DFT results

| compound | space group | case | functional | remark | calculated band-gap energy [eV] | experiment |
|---|---|---|---|---|---|---|
| C2 K2 Pt1 | P-3m1, No. 164 | +1% axial strain in the [11-20] direction | GLLB-SC | - | 2.4 | - |
| AuCoSn2 | P3m1 | - | SCAN | - | 0.0 | - |
| As1 I1 Pb1 Sr1 | Pmm2, No. 25 | - | hybrid DFT (HSE06) | - | 0.7 | - |
| In4 S1 Se1 Te2 | P3m1, No. 156 | -1% axial strain in the [11-20] direction | r2SCAN+rVV10 | - | 0.4 | - |
| K2 Te1 | Fm-3m, No. 225 | - | DFT (r2SCAN) | - | 2.6 | - |
| RuCoAl | Cmcm | +3% biaxial strain in the (001) plane | DFT (LDA) | - | 0.0 | - |
| InGaPSb | R3m | -2.4% uniaxial strain along [0001] | TPSS | - | 0.0 | - |
| C1 Ge1 Sn2 | P-4m2, No. 115 | - | LAK | - | 0.0 | - |
| CaPbHfTiO6 | Pm | - | hybrid DFT (HSE06) | doubtful: the cell's symmetry or starting geometry may have kept it from a lower structure | 4.3 | - |
| Mg1 O2 Sn1 | P4mm, No. 99 | - | mBJ | - | 2.5 | - |
| Mo1 O12 W3 | I4mm, No. 107 | - | WC | - | 0.3 | - |
| Hf1 O4 Zr1 | Pc, No. 7 | +0.8% axial strain in the [010] direction | GW (G0W0@PBE) | - | 5.6 | - |
| LuRh3B2 | P6/mmm | - | PW91 | - | 0.0 | - |
| As1 B2 N1 | P-6m2, No. 187 | - | hybrid DFT (HSE06) | - | 0.6 | - |
| cubic K2PtBr6 | - | [110], [001] shear strain component = +2.4% | PBE0@PBE | - | 2.8 | - |
| rutile TaO2 | P42/mnm, No. 136 | - | WC | - | 0.0 | TaO2 (P42/mnm): band gap = 0.3 eV (film, spectroscopic ellipsometry) |